Compound; Space group; System; measured; Functional; Result
V2AlC MAX phase; -; (0001) plane strained biaxially by +2%, remaining dimensions unchanged; unstrained V2AlC (MAX phase, P63/mmc): band gap 0 eV (a metal, no gap); DFT-PBEsol; theoretical band gap Eg 0.00 eV
NiO; P42/mmc; -; NiO (Fm-3m): volume 9.12 Å³/atom (diffraction); DFT-PBE; cell volume per atom 10.1 Å³/atom
Si6Ge5C; Cm; +1.8% shear strain between [001] and [010]; -; DFT (r2SCAN); "average nearest-neighbor distance ⟨dNN⟩ 2.185 angstrom; shortest center-to-vertex distance in the Si coordination polyhedron 1.963 angstrom; longest Si bond length in the first coordination shell 2.354 angstrom"
Li3LaBi2; P-3m1; -1% biaxial strain in the (0001) plane; -; RPBE; lowest Γ-point phonon frequency excluding acoustic modes (imaginary reported as negative) 59.29 cm^-1
SnGeSi2O8; P3; +1.6% (0001) biaxial strain; -; PBE+D3; cell volume per atom 18.2 Å³/atom
cubic PbZrO3; Pm-3m; -; density 7.9826 g/cm³ (cubic perovskite, 520 K, X-ray density from lattice constant), a = 4.15 Å (cubic, 573 K); DFT (r2SCAN); "crystal density 7.993 g/cm^3; average nearest-neighbor distance ⟨dNN⟩ 2.252 angstrom; lattice parameter along the a axis 4.160 angstrom; mean Zr-site bond distance (CN = 6) 2.080 angstrom"
CuInO2; R-3m; on the lattice of CuRhO2; -; DFT-PBEsol; CBM effective mass 0.54 m_e
wurtzite InSb; P63mc; +1.6% (0001) biaxial strain; unstrained InSb (F-43m): volume 33.85 Å³/atom (diffraction); PBE+D3(BJ); cell volume per atom 35.6 Å³/atom